PBE run on 9R-BaSiO3 finished: volume = 12.1 Å³/atom
HSE06 run on ThGe2O6 [C2/m] finished: volume = 12.3 Å³/atom
r2SCAN run on RuBeGe [Pnma] finished: bulk modulus = 189 GPa
r2SCAN+U run on Li5Mn3F12 [P1] finished: density = 3.23 g/cm³, energy above competing phases = 52 meV/atom
r2SCAN+U run on Cs2VMoF6 [P-3m1] (remark: the magnetic order is undecided) finished: magnetic moment = 0.50 μB/atom
r2SCAN run on NiPtGe [Pnma] finished: formation energy = -0.34 eV/atom
PBE run on Ti5B4N3 [P-3m1] finished: magnetic moment = 0.00 μB/atom
r2SCAN+U run on Na2Co(CO3)2 [R-3] finished: volume = 10.4 Å³/atom
PBEsol run on TaCrB3 [Cmcm] finished: volume = 8.8 Å³/atom
r2SCAN run on CsKTlGa2 [I4/mmm] finished: bulk modulus = 18 GPa
PBE run on Hf2GeO6 [P21/c] finished: magnetic moment = 0.00 μB/atom
PBEsol+U+V (U and V by linear response) run on K2CoGaO4 [C2], element: Co finished: largest moment of an atom by PBEsol+U+V = 2.72 μB
r2SCAN run on Sr2AuH3 [P-3m1] finished: volume = 18.1 Å³/atom
r2SCAN run on CeIr2Al5 [Immm] finished: largest atomic moment = 0.92 μB, magnetisation = 0.00 T, size of the spin polarisation at Fermi level = 0.0 %, lead of parallel spins over the best other order = 0.0 meV per magnetic atom
r2SCAN run on Ru3B2 [P63/mmc] finished: density = 9.94 g/cm³, cohesive energy = 6.31 eV/atom, states at Fermi level = 0.77 per eV per atom
r2SCAN+rVV10 run on PdI2Br [C2/c] finished: formation energy = -0.23 eV/atom
r2SCAN+rVV10 run on NaInTe2 [Ibam] finished: volume = 30.9 Å³/atom [experiment: NaInTe2 (I4/mcm): volume 31.53 Å³/atom (diffraction)]
PBE run on gamma-CuBe finished: bulk modulus = 145 GPa
r2SCAN run on Li2CdSiSe2S2 [Pmn21] finished: volume = 22.4 Å³/atom
r2SCAN+rVV10 run on TlAl2AsO6 [P-3] finished: density = 5.85 g/cm³, cohesive energy = 5.27 eV/atom
r2SCAN run on RhZn3 [I4/mmm], no spin finished: density = 9.22 g/cm³, cohesive energy = 2.83 eV/atom, states at Fermi level = 0.306 per eV per atom
PBEsol run on NaPd4P2 [P42/mnm] finished: formation energy = -0.55 eV/atom
r2SCAN+rVV10 run on Bi4Te3 [P-3m1] finished: shear modulus = 12 GPa, Young's modulus = 32 GPa
r2SCAN+U run on NiInF6 [P-1] finished: density = 4.83 g/cm³, energy above competing phases = 23 meV/atom